| crystal | space group | system | measured | method | remark | result |
|---|---|---|---|---|---|---|
| Sr4Fe4O11 | #65 | under uniaxial strain of -3% in the [001] direction | - | r2SCAN | - | longest center-to-vertex distance in the Sr coordination polyhedron 2.988 Å; average lateral strain 0.753 % |
| CsLiZnF4 | #123 | at 8 GPa | - | r2SCAN | - | mean atomic volume 14 Å3/atom |
| lanarkite-type Pb2MoO5 | - | - | volume 17.19 Å³/atom (293 K, diffraction) | PET-MAD-S 1.6 (machine-learned potential) | - | mean atomic volume 17 Å3/atom |
| ErZn5 | #191 | - | a = 5.388, c = 4.185 Å (diffraction) | PBE | - | a-axis length 5.344 Å; c-axis length 4.235 Å; mass density 7.833 g/cm3; mean nearest-neighbour distance 2.698 Å; shortest center-to-vertex distance in the Er coordination polyhedron 3.085 Å; longest center-to-vertex distance in the Er coordination polyhedron 3.409 Å |
| TiSi2O6 | #21 | (001) biaxial strain, ε = +2% | - | PBE | - | calculated bandgap energy 4.1 eV |
| cubic RbMgF3 | - | - | - | PBE | without LO-TO splitting | ω_max(Γ) 363 cm-1 |
| Cs2CuAsCl6 | #225 | - | - | HSE06 | - | calculated bandgap energy 1.6 eV |
| PdIn3 | #71 | - | - | PBEsol | - | mass density 8.431 g/cm3; mean nearest-neighbour distance 2.799 Å; a-axis length 3.068 Å; lattice parameter b 4.516 Å; c-axis length 12.82 Å; avg. NN distance at the Pd site (10 neighbors) 2.853 Å |
| SbNbC2 | - | free-standing 2D crystal, in-plane uniaxial ε = +1.2%, ⊥ shortest lattice translation | - | PBE | - | direction-averaged hole mass mh (harmonic mean) 0.666 m_0 |
| ordered Hf0.5Zr0.5GeO4 | #82 | at 10 GPa | - | PBE | - | mean atomic volume 10 Å3/atom |
| PtCd3Se3Te | #123 | - | - | PBEsol | - | mean atomic volume 22 Å3/atom |
| ordered Ge2.5Si0.5N4 | #166 | under uniaxial strain of -3.6% in the [1-100] direction | - | PBEsol | doubtful: two programs disagree under PBEsol | elastic strain energy 18.93 meV atom⁻¹ |
| chalcopyrite LiInTe2 | - | - | - | PBE | - | C33 35.73 GPa; C44 15.17 GPa; Poisson's ratio from the Hill-averaged bulk and shear moduli 0.303; polycrystalline P-wave velocity 2.871 km s⁻¹; speed of sound (shear waves, polycrystal) 1.526 km s⁻¹; θD from the mean sound velocity 156.6 K |
| ordered Sn1.5Ge0.5C | #156 | - | - | PET-OMat-S (machine-learned potential) | - | mean atomic volume 20 Å3/atom |
| TiCoNiSi6 | #156 | +4.5% shear deformation between [0001] and [11-20] | - | LDA | - | near-Fermi-level density of states (DOS, window half-width ≈ 0.2 eV) 0.258 states/eV per atom |
| SnSe2 | - | free-standing 2D crystal | - | PBE | - | calculated lowest direct bandgap 1.098 eV |
| HfGe4SiN8 | #12 | uniaxially strained by -2.25% along [001], zero transverse strain | - | HSE06@PBE | - | calculated bandgap energy 2.3 eV |
| ordered W0.5Mo0.5STe | #187 | at 2 GPa | - | r2SCAN+rVV10 | - | mean atomic volume 21 Å3/atom |
| LaAlSi | #109 | (001) biaxial strain, ε = +2.4% | - | LDA | - | mean in-plane stress (negative in compression) 3.407 GPa |
| NbWS4 | P-6m2 | -1% biaxial strain in the (0001) plane | - | GFN1-xTB (tight binding) | - | lowest ω_opt(Γ) (< 0 if imaginary) 14.70 cm-1 |
| SnGeSi2O8 | C2 | -1.2% biaxial strain in the (100) plane | - | PBE | doubtful | direction-averaged hole mass mh (harmonic mean) 3.402 m_0 |
| Ga5AlN6 | #146 | under uniaxial strain of -1% in the [0001] direction | - | r2SCAN | - | a-axis length 5.508 Å; c-axis length 15.33 Å; mass density 5.685 g/cm3; mean nearest-neighbour distance 1.919 Å; shortest center-to-vertex distance in the Ga coordination polyhedron 1.939 Å; longest center-to-vertex distance in the Ga coordination polyhedron 1.955 Å |
| Ba2HfPbO6 | #123 | - | - | AM05+U | - | calculated lowest direct bandgap 0.553 eV |
| Y2GaAl3N6 | Cm | - | - | MACE-MPA-0 (machine-learned potential) | - | mean atomic volume 13 Å3/atom |
| ordered In0.5Ga0.25Al0.25As | #25 | +3.6% shear deformation between [100] and [001] | - | LDA | - | calculated lowest direct bandgap 0.248 eV |
| cubic perovskite KNiF3 | #221 | - | ordered moment 1.9 μB (perovskite, for Ni, neutron diffraction) | PBE | - | maximum site-projected spin moment 1.575 μ_B |
| ordered W0.75Mo0.25Se1.5Te0.5 | #6 | - | - | rev-vdW-DF2 | - | formation energy from the elements -0.5 eV/atom |
| M'-YTaO4 | P2/c | started as P2/c | formation enthalpy -2067 kJ/mol (M' monoclinic, powder, 298 K, oxide melt solution calorimetry with literature oxide enthalpies) | PBE | doubtful: it includes the strain energy of another functional's geometry | formation energy from the elements -3.3 eV/atom |
| ordered Sn0.5Si0.5O2 | #216 | - | - | r2SCAN | doubtful | calculated bandgap energy 3.7 eV |
| Cd3In | #221 | - | - | PET-OMat-S (machine-learned potential) | - | mean atomic volume 24 Å3/atom |
| B2NAs | #164 | - | - | rVV10 | - | formation energy from the elements 0.0 eV/atom |
| Ni3Fe | #166 | - | Ni3Fe (Cu3Au type, Pm-3m): saturation moment per atom 1.2 μB (0 K, ordered state) | PBE | - | total magnetic moment per atom 1.1 Bohr magnetons per atom |